{"formula": "ordered W0.5Mo0.5O2", "sg": "No. 65", "xc": "r2SCAN+U, with HSE06's ε∞", "static dielectric constant": 32}
{"formula": "DyIn2LaO6", "sg": "No. 31", "xc": "r2SCAN+rVV10", "static dielectric constant": 21}
{"formula": "HgAl2S4", "sg": "I-4", "xc": "r2SCAN", "static dielectric constant": 10}
{"formula": "α-Gd2Mo3O12", "observed": "Gd2Mo3O12 (Pba2): static permittivity 10 (298 K, constant stress (free))", "xc": "r2SCAN+U, with HSE06's ε∞", "static dielectric constant": 12}
{"formula": "MgMnO3", "sg": "R-3", "xc": "r2SCAN+U, with HSE06's ε∞", "static dielectric constant": 12}
{"formula": "AgInTe4Zn2", "sg": "No. 121", "xc": "r2SCAN+rVV10", "static dielectric constant": 11}
{"formula": "Al6MgO10", "sg": "No. 8", "observed": "Mg0.4Al2.4O4 (alloy, spinel, Fd-3m): static permittivity 7.5 (ceramic, microwave frequency)", "xc": "r2SCAN0", "static dielectric constant": 8}
{"formula": "Cr4FeMgO8", "sg": "No. 216", "xc": "r2SCAN+U, with HSE06's ε∞", "static dielectric constant": 11}
{"formula": "AlO3Sc perovskite", "xc": "r2SCAN0", "static dielectric constant": 17}
{"formula": "Cd4SeS3", "sg": "Pmn21", "xc": "HSEsol", "static dielectric constant": 9}
{"formula": "Ca2GeO4", "sg": "No. 36", "xc": "r2SCAN0", "static dielectric constant": 46}
{"formula": "Na2Sc(CO3)(PO4)", "sg": "P21/m", "xc": "PBE0", "static dielectric constant": 7}
{"formula": "Al2N2O3SiSr", "sg": "No. 19", "xc": "r2SCANh", "static dielectric constant": 10}
{"formula": "CaGeTe2", "sg": "No. 6", "xc": "HSE06", "static dielectric constant": 23}
{"formula": "AlGeO3", "sg": "No. 162", "xc": "HSE06", "static dielectric constant": 8}
{"formula": "Cu2Se3SiTeZn", "sg": "No. 1", "xc": "r2SCANh", "static dielectric constant": 10}
{"formula": "N8Si6Sr", "sg": "No. 44", "xc": "r2SCAN", "static dielectric constant": 13}
{"formula": "Ba3GaN3", "sg": "No. 176", "xc": "r2SCAN", "static dielectric constant": 19}
{"formula": "Ba2Ge3O8", "sg": "No. 14", "xc": "r2SCAN0", "static dielectric constant": 9}
{"formula": "Zn2GeO4", "sg": "R-3", "observed": "static permittivity 7.02 (polycrystal, infrared dispersion analysis)", "xc": "HSE06", "static dielectric constant": 7}
{"formula": "InLa3Te6", "sg": "No. 2", "xc": "r2SCAN+rVV10", "static dielectric constant": 18}
{"formula": "ordered MgSe0.2S0.8", "sg": "No. 139", "xc": "r2SCAN", "static dielectric constant": 16}
{"formula": "RbCu2TaTe4", "sg": "Ama2", "xc": "r2SCAN+rVV10", "static dielectric constant": 10}
{"formula": "Sr2MgSb2", "sg": "Cmc21", "xc": "HSEsol", "static dielectric constant": 14}
{"formula": "α-O7V2Zn2", "sg": "No. 15", "observed": "static permittivity 9.67 (polycrystal, microwave dielectric measurement)", "xc": "r2SCAN", "static dielectric constant": 9}
{"formula": "LaSiBO5", "sg": "P31", "xc": "r2SCANh", "static dielectric constant": 10}
{"formula": "O8Zn2Zr3", "sg": "No. 186", "xc": "r2SCANh", "static dielectric constant": 19}
{"formula": "half-Heusler CoNbSn", "xc": "r2SCAN", "static dielectric constant": 34}
{"formula": "SrBiVO5", "sg": "P-1", "xc": "r2SCAN", "static dielectric constant": 14}
{"formula": "Li2ZnSiO4", "sg": "Pmn21", "xc": "r2SCAN", "static dielectric constant": 6}
{"formula": "MgHgSnSiP4", "sg": "I-4", "xc": "r2SCANh", "static dielectric constant": 13}
{"formula": "trirutile F6Li2Ti", "xc": "r2SCAN0", "static dielectric constant": 8}